Simulation summary

1. PaS2 (space group Fm-3m, cubic): r2SCAN meta-GGA volume 23.1 Å³ per atom
2. ordered InP0.5As0.5 (space group P3m1, trigonal): PET-OMat-S (machine-learned potential) volume 28.0 Å³ per atom
3. CuO (space group P42/mmc, tetragonal): DFT (PBEsol) volume 10.8 Å³ per atom; vs expt.: CuO (C2/c): volume 10.11 Å³/atom (diffraction)
4. Zn2HfGeO6 (space group R3): WC volume 10.5 Å³ per atom
5. TaMoCN (space group P-6m2, hexagonal): PET-MAD-S 1.6 (machine-learned potential) volume 10.8 Å³ per atom
6. AuCuCd2Pb2 (space group F222): PET-MAD-S 1.6 (machine-learned potential) volume 22.3 Å³ per atom
7. orthorhombic CdSnO3: DFT (PBE) volume 12.7 Å³ per atom
8. 4H-SnS2: DFT-LDA volume 21.8 Å³ per atom